Computed values

1. ZnCo2Ge in Fm-3m, on the lattice of FeCo2Ge: vdW-DF-cx N(E) within ~0.2 eV of E_F 0.661 states/eV per atom, average Fermi velocity 2.609 10⁵ m/s, maximum atom-resolved spin moment 0.043 μB
2. tetragonal monostrontium ruthenate in I4/mcm, #140, uniaxial [100] strain of +1.5%: r2SCAN N(E) within ~0.2 eV of E_F 0.238 states/eV per atom, spin polarization around the Fermi energy -94.47 %, maximum atom-resolved spin moment 1.113 μB; vs lab value: unstrained SrRuO3 (Pnma): ordered moment 1.4 μB (for Ru, neutron powder diffraction)
3. O3-type NaVS2: PBE (remark: not the ground state) N(E) within ~0.2 eV of E_F 1.029 states/eV per atom, average Fermi velocity 0.796 10⁵ m/s, spin polarization around the Fermi energy 100 %, maximum atom-resolved spin moment 2.294 μB
4. hexagonal NaGaSeTe in P-6m2, #187: PBE+D3(BJ) N(E) within ~0.2 eV of E_F 1.080 states/eV per atom
5. IrNi2Si6 in I4/mmm: r²SCAN+rVV10 N(E) within ~0.2 eV of E_F 0.150 states/eV per atom
6. tetragonal Ag3In4 in I4/mmm, #139, +3% biaxial strain in (001), no Poisson relaxation: PBE+D3(BJ) N(E) within ~0.2 eV of E_F 0.332 states/eV per atom
7. monoclinic AuAgPb3 in C2, #5: PBEsol N(E) within ~0.2 eV of E_F 0.425 states/eV per atom
8. orthorhombic Ti2PbSi in Pmn21, #31: PBE N(E) within ~0.2 eV of E_F 0.575 states/eV per atom
9. orthorhombic RuAuGe2 in Pmn21, #31: PBEsol N(E) within ~0.2 eV of E_F 0.328 states/eV per atom
10. cubic NbTaCo4 in F-43m, #216: PBE N(E) within ~0.2 eV of E_F 1.528 states/eV per atom
11. orthorhombic AlSbO2Se2 in Cmmm, #65: TPSS N(E) within ~0.2 eV of E_F 0.345 states/eV per atom
12. C16 Zr2Ni, biaxially strained by +1% in the (001) plane: PBE N(E) within ~0.2 eV of E_F 1.123 states/eV per atom, E_strained − E_unstrained 2.194 meV/atom, direction-averaged in-plane stress σ_ip (positive for tension) 1.788 GPa
13. tetragonal ScNi2Si2 in I4/mmm, #139, with the lattice vectors of LaNi2Si2: r2SCAN N(E) within ~0.2 eV of E_F 0.612 states/eV per atom
14. cubic LiCaHgAl in F-43m, #216: revTPSS N(E) within ~0.2 eV of E_F 0.190 states/eV per atom, average Fermi velocity 5.199 10⁵ m/s
15. orthorhombic carborundum in Pmma, #51: PBE N(E) within ~0.2 eV of E_F 0.239 states/eV per atom, average Fermi velocity 7.551 10⁵ m/s
16. cubic Li3Ga in Fm-3m, #225: PBE N(E) within ~0.2 eV of E_F 0.387 states/eV per atom, polycrystalline shear modulus in the Voigt-Reuss-Hill approximation 16.66 GPa, VRH Young's modulus 41.17 GPa, elastic stiffness c11 58.35 GPa, elastic stiffness c12 -2.15 GPa, elastic stiffness c13 21.45 GPa
17. rhombohedral Hg2SeTe in R-3m, #166: PW91 N(E) within ~0.2 eV of E_F 0.572 states/eV per atom, average Fermi velocity 6.452 10⁵ m/s
18. monoclinic Ni3Sn2Bi2 in C2/m, #12: PBE (remark: doubtful: the k-mesh, or the interpolation on it, may be too coarse) N(E) within ~0.2 eV of E_F 0.448 states/eV per atom
19. HfW2TiSi4 in Pm, +0.5% biaxial strain in the (001) plane: PBE N(E) within ~0.2 eV of E_F 0.329 states/eV per atom
20. TiMoTe4, freestanding sheet: PBEsol N(E) within ~0.2 eV of E_F 0.681 states/eV per atom
21. trigonal Ge3Sn in P3m1, #156: PBE N(E) within ~0.2 eV of E_F 0.177 states/eV per atom
22. tetragonal Pb2TiTaO6 in P4/mmm, #123: LDA N(E) within ~0.2 eV of E_F 0.280 states/eV per atom
23. cubic PtPdSi in F-43m, #216: LDA N(E) within ~0.2 eV of E_F 0.459 states/eV per atom, average Fermi velocity 6.359 10⁵ m/s
24. hexagonal TiCoSi in P-62m, #189, biaxially strained by -3.6% in the (11-20) plane: PBEsol N(E) within ~0.2 eV of E_F 0.845 states/eV per atom